DFT results

Task: estimate the MACE-MPA-0 (machine-learned potential) result for KNa2CuO2 (I4mm).
Answer: G_VRH 7.86 GPa, isotropic Young's modulus in the Voigt–Reuss–Hill (VRH) scheme 22.05 GPa, elastic stiffness c11 69.07 GPa, elastic stiffness c12 16.34 GPa, elastic stiffness c13 29.47 GPa and elastic stiffness c33 52.56 GPa

Q: What does PET-OMat-S (machine-learned potential) give for HfNbCSi (R3m)?
A: The G_VRH is 45.33 GPa, the isotropic Young's modulus in the Voigt–Reuss–Hill (VRH) scheme is 124.7 GPa, the elastic stiffness c11 is 246.5 GPa, the elastic stiffness c12 is 108.9 GPa, the elastic stiffness c13 is 137.2 GPa and the elastic stiffness c33 is 242.9 GPa.

Task: estimate the SevenNet-l3i5 (machine-learned potential) result for TaNbO₄ (Cmmm).
Answer: G_VRH 69.47 GPa, isotropic Young's modulus in the Voigt–Reuss–Hill (VRH) scheme 188.7 GPa, ν (Hill average) 0.358, longitudinal acoustic velocity (polycrystalline average) 6.397 km/s, polycrystalline transverse sound velocity 3.009 km/s and Debye temperature from elastic constants 438.1 K

Task: estimate the MACE-MPA-0 (machine-learned potential) result for ScRe₆Ge₆ (P6/mmm).
Answer: G_VRH 53.38 GPa, isotropic Young's modulus in the Voigt–Reuss–Hill (VRH) scheme 147.7 GPa, elastic stiffness c11 299.4 GPa, elastic stiffness c12 191.0 GPa, elastic stiffness c13 128.7 GPa and elastic stiffness c33 397.7 GPa

Q: What does PET-OMat-S (machine-learned potential) give for Al₃AsSb₂ (P3m1)?
A: The G_VRH is 30.42 GPa, the isotropic Young's modulus in the Voigt–Reuss–Hill (VRH) scheme is 76.54 GPa, the elastic stiffness c11 is 97.37 GPa, the elastic stiffness c12 is 32.91 GPa, the elastic stiffness c13 is 26.23 GPa and the elastic stiffness c33 is 109.4 GPa.

Task: estimate the MACE-MPA-0 (machine-learned potential) result for MgSnSTe (P4/mmm).
Answer: G_VRH 23.47 GPa, isotropic Young's modulus in the Voigt–Reuss–Hill (VRH) scheme 60.26 GPa, elastic stiffness c11 89.92 GPa, elastic stiffness c12 43.96 GPa, elastic stiffness c13 19.01 GPa and elastic stiffness c33 79.57 GPa

Q: What does PET-MAD-S 1.6+D3(BJ) (machine-learned potential) give for InScN2 (R3m)?
A: The G_VRH is 47.85 GPa, the isotropic Young's modulus in the Voigt–Reuss–Hill (VRH) scheme is 128.7 GPa, the elastic stiffness c11 is 226.7 GPa, the elastic stiffness c12 is 106.2 GPa, the elastic stiffness c13 is 85.51 GPa and the elastic stiffness c33 is 237.5 GPa.

Q: What does DFT-PBEsol give for monoclinic gallia?
A: The G_VRH is 72.87 GPa and the isotropic Young's modulus in the Voigt–Reuss–Hill (VRH) scheme is 191.2 GPa.
In experiments on it, the shear modulus is 88 GPa (β, Voigt average from measured single-crystal stiffnesses) and the Young's modulus is 228 GPa (β, single crystal).

Q: What does vdW-DF-cx give for cubic cesium trichlorostannate (Pm3̄m)?
A: The G_VRH is 11.42 GPa, the isotropic Young's modulus in the Voigt–Reuss–Hill (VRH) scheme is 29.83 GPa, the elastic stiffness c11 is 60.47 GPa, the elastic stiffness c12 is 8.23 GPa and the elastic stiffness c44 is 6.06 GPa.

Q: What does DFT-PBEsol give for BaSrCl4 (P4/mmm)?
A: The G_VRH is 13.48 GPa, the isotropic Young's modulus in the Voigt–Reuss–Hill (VRH) scheme is 35.91 GPa, the elastic stiffness c11 is 52.61 GPa, the elastic stiffness c12 is 31.13 GPa and the elastic stiffness c13 is 22.09 GPa.

Task: estimate the DFT-r2SCAN result for Al₃BiAsSb (P3m1).
Answer: G_VRH 32.83 GPa, isotropic Young's modulus in the Voigt–Reuss–Hill (VRH) scheme 82.45 GPa, elastic stiffness c11 104.7 GPa, elastic stiffness c12 33.61 GPa and elastic stiffness c13 28.40 GPa

Q: What does SevenNet-l3i5 (machine-learned potential) give for KLaSn₂O₆ (P4/mmm)?
A: The G_VRH is 81.37 GPa, the isotropic Young's modulus in the Voigt–Reuss–Hill (VRH) scheme is 206.0 GPa, the elastic stiffness c11 is 268.1 GPa, the elastic stiffness c12 is 76.53 GPa, the elastic stiffness c13 is 87.81 GPa and the elastic stiffness c33 is 280.0 GPa.

Task: estimate the DFT-PBEsol result for RbGaTe2 (P63/mmc).
Answer: G_VRH 10.76 GPa, isotropic Young's modulus in the Voigt–Reuss–Hill (VRH) scheme 29.02 GPa, elastic stiffness c11 44.69 GPa, elastic stiffness c12 31.90 GPa, elastic stiffness c13 17.71 GPa and elastic stiffness c33 62.83 GPa

Q: What does PET-OMat-S (machine-learned potential) give for Sn₂CGe (P3m1)?
A: The G_VRH is 31.38 GPa, the isotropic Young's modulus in the Voigt–Reuss–Hill (VRH) scheme is 80.80 GPa, the elastic stiffness c11 is 97.38 GPa, the elastic stiffness c12 is 41.17 GPa, the elastic stiffness c13 is 41.17 GPa and the elastic stiffness c33 is 133.6 GPa.

Q: What does DFT-PBEsol give for WO3 (P4/nmm)?
A: The G_VRH is 99.99 GPa, the isotropic Young's modulus in the Voigt–Reuss–Hill (VRH) scheme is 254.6 GPa, the elastic stiffness c11 is 351.4 GPa, the elastic stiffness c12 is 207.4 GPa and the elastic stiffness c13 is 100.1 GPa.

Task: estimate the DFT-PBE result for cubic PbTiO3 (Pm-3m).
Answer: G_VRH 91.02 GPa, isotropic Young's modulus in the Voigt–Reuss–Hill (VRH) scheme 232.2 GPa, elastic stiffness c11 282.5 GPa, elastic stiffness c12 117.5 GPa and elastic stiffness c44 97.16 GPa
Experimentally, it has a C11 of 234 GPa (cubic paraelectric, 783 K) and a C44 of 62 GPa (cubic paraelectric, 783 K). Experimentally, PbTiO3 (P4mm) has a Young's modulus of 81 GPa (298 K).

Q: What does DFT-PBEsol give for NaSbTe₂ (P4/mmm)?
A: The G_VRH is 16.13 GPa, the isotropic Young's modulus in the Voigt–Reuss–Hill (VRH) scheme is 43.08 GPa, the relative energy E_rel (reference: P3m1 structure) is -65.92 meV/atom and the ν (Hill average) is 0.335.

Task: estimate the DFT-PBE result for sodium arsenide (Na₃As) (P6₃/mmc).
Answer: G_VRH 13.46 GPa, isotropic Young's modulus in the Voigt–Reuss–Hill (VRH) scheme 33.72 GPa, elastic stiffness c11 45.04 GPa, elastic stiffness c12 18.39 GPa, elastic stiffness c13 5.72 GPa and elastic stiffness c33 54.32 GPa

Q: What does DFT-PBEsol give for Y₂InN₃ (P3̄m1) (on the lattice of Sc2InN3)?
A: The G_VRH is 153.4 GPa, the isotropic Young's modulus in the Voigt–Reuss–Hill (VRH) scheme is 399.1 GPa, the elastic stiffness c11 is 552.7 GPa, the elastic stiffness c12 is 225.3 GPa and the elastic stiffness c13 is 243.8 GPa.

Q: What does GFN1-xTB (tight binding) give for Ti₃CN₂ (P3̄m1)?
A: The G_VRH is 112.7 GPa, the isotropic Young's modulus in the Voigt–Reuss–Hill (VRH) scheme is 293.0 GPa, the elastic stiffness c11 is 400.5 GPa, the elastic stiffness c12 is 168.4 GPa, the elastic stiffness c13 is 165.4 GPa and the elastic stiffness c33 is 402.3 GPa.

Task: estimate the DFT-PBEsol result for diamond cubic tin.
Answer: G_VRH 22.01 GPa, isotropic Young's modulus in the Voigt–Reuss–Hill (VRH) scheme 56.32 GPa, elastic stiffness c11 63.29 GPa, elastic stiffness c12 32.14 GPa, elastic stiffness c44 27.75 GPa and ν (Hill average) 0.279
In the lab, it shows a C11 of 69 GPa (inelastic neutron scattering), a C12 of 29 GPa (diamond) and a C44 of 36.2 GPa (gray tin). In the lab, Sn (I41/amd) shows a shear modulus of 20 GPa. In the lab, Sn (tetragonal, I41/amd) shows a Young's modulus of 49.9 GPa and a Poisson's ratio of 0.33 (298 K).

Q: What does PET-OMAD-S (machine-learned potential) give for Ta₂MoSi₆ (C222)?
A: The G_VRH is 125.3 GPa and the isotropic Young's modulus in the Voigt–Reuss–Hill (VRH) scheme is 306.4 GPa.

Q: What does PET-MAD-S 1.6 (machine-learned potential) give for W₂V₂Ge₃Si₅ (Pm)?
A: The G_VRH is 146.6 GPa, the isotropic Young's modulus in the Voigt–Reuss–Hill (VRH) scheme is 345.1 GPa, the ν (Hill average) is 0.177, the longitudinal acoustic velocity (polycrystalline average) is 6.648 km/s, the polycrystalline transverse sound velocity is 4.166 km/s and the Debye temperature from elastic constants is 572.8 K.

Q: What does PET-OMAD-S (machine-learned potential) give for 4H hexagonal elemental silver (started as P63/mmc)?
A: The G_VRH is 44.45 GPa, the isotropic Young's modulus in the Voigt–Reuss–Hill (VRH) scheme is 117.9 GPa, the total energy with respect to the face-centered cubic phase is 3.52 meV/atom, the ν (Hill average) is 0.326, the longitudinal acoustic velocity (polycrystalline average) is 3.998 km/s and the polycrystalline transverse sound velocity is 2.031 km/s.
In experiments on Ag (Fm-3m), the longitudinal speed of sound is 3.7 km/s (298 K, approximate typical value) and the transverse speed of sound is 1.59 km/s (polycrystal, 293 K). In experiments on Ag (fcc, Fm-3m), the shear modulus is 30.3 GPa, the Young's modulus is 76 GPa and the Poisson's ratio is 0.37.